Measurements on RbSc(SeO3)2 (P63mc) find an optical gap of 4.9 eV (298 K, UV-vis diffuse reflectance). We ran G0W0@r²SCAN, plus r²SCAN's shift by spin-orbit coupling on RbSc(SeO3)2 (P63mc) (on the r2SCAN structure) and found that its computed minimum direct band gap is 7.37 eV.
When BaGa4Se7 (Pc) is measured, the band gap is 2.64 eV. When BGSe (No. 7) (structure from r2SCAN with the rVV10 vdW correction) is calculated with G0W0@r²SCAN, the computed minimum direct band gap is 3.10 eV.